copper germanide (Cu8Ge) (space group I4/mmm, No. 139), -0.5% biaxial strain in the (001) plane; r2SCAN; cell volume per atom 11.8 Å³ per atom
In6WO12 (space group R-3), -1.5% biaxial strain in the (11-20) plane; HSE06; cell volume per atom 12.1 Å³ per atom [expt.: unstrained In6WO12 (R-3): volume = 12.19 Å³/atom (diffraction)]
CsCl-type RhIn (space group Pm-3m); AM05; cell volume per atom 16.1 Å³ per atom [expt.: volume = 16.32 Å³/atom (diffraction)]
W-Ir-Ag compound W2IrAg (space group Pmm2, No. 25), at 4 GPa; MACE-MPA-0 (machine-learned potential); cell volume per atom 15.4 Å³ per atom
Ti3Ir2NiIn2Si (space group Amm2, No. 38), Pm order with 55% unlike pairs; PBEsol; cell volume per atom 15.3 Å³ per atom
gold copper iron oxide (AuCuFe2O4) (space group P-6m2, No. 187); SCAN+rVV10; cell volume per atom 11.6 Å³ per atom
Mn2Ru4SiGe (space group P4/mmm); SevenNet-0 (machine-learned potential); cell volume per atom 13.3 Å³ per atom
Ag9Al5Zn (space group R3); r2SCAN+rVV10; cell volume per atom 17.6 Å³ per atom